We ran PET-OMat-S (machine-learned potential) on V2MoSi [P42/mmc] and found that its volume is 13.6 Å3/atom. When TaNbSnO6 [Cm] is calculated with HSE, the volume is 14.9 Å3/atom. We ran MACE-MPA-0 (machine-learned potential) on UNi2As2 [P4/nmm] and found that its volume is 16.2 Å3/atom. When Bi3PS3 [P21/m] is calculated with PET-OMat-S (machine-learned potential), the volume is 27.8 Å3/atom. We ran SevenNet-l3i5 (machine-learned potential) on Sb2Ge2O7 [C2/m] and found that its volume is 14.6 Å3/atom. We ran MACE-MPA-0 (machine-learned potential) on Pd3MnS4 [P42/m] and found that its volume is 18.2 Å3/atom. We ran GGA-PBEsol on Mg5STe4 [Imm2, #44] and found that its volume is 30.8 Å3/atom. We ran GGA-PBEsol on Sr2CuNiGeSi [Pmm2, #25] (remark: doubtful: it relaxed to a cell whose proportions differ from the given one's by over 8%) and found that its volume is 22.2 Å3/atom. When molybdenum monoboride (MoB) [Pnma, #62] is calculated with r2SCAN+SOC, the volume is 10.3 Å3/atom. When MoB (I41/amd) is measured, the volume is 10.23 Å³/atom (diffraction). When Al4P3N [Pm-3m] is calculated with GGA-PBEsol, the volume is 14.3 Å3/atom. We ran GGA-PBEsol on IrNiRhAl4 [Amm2] and found that its volume is 14.2 Å3/atom. When BaCuBi [I41md, #109] is calculated with GGA-PBEsol, the volume is 29.5 Å3/atom. Experiment gives BaCuBi (P63/mmc) a volume of 30.43 Å³/atom (diffraction). When hafnium monoxide (HfO) [P-62m, #189] is calculated with r2SCAN+rVV10, the volume is 12.3 Å3/atom. We ran GGA-PBEsol on CoPtNi2Ge2 [P4mm] and found that its volume is 12.7 Å3/atom. We ran GGA-PBEsol on Au6Ag5Cu [Immm] and found that its volume is 16.4 Å3/atom. When RbK2I3 [Immm, #71] is calculated with HSE, the volume is 47.6 Å3/atom.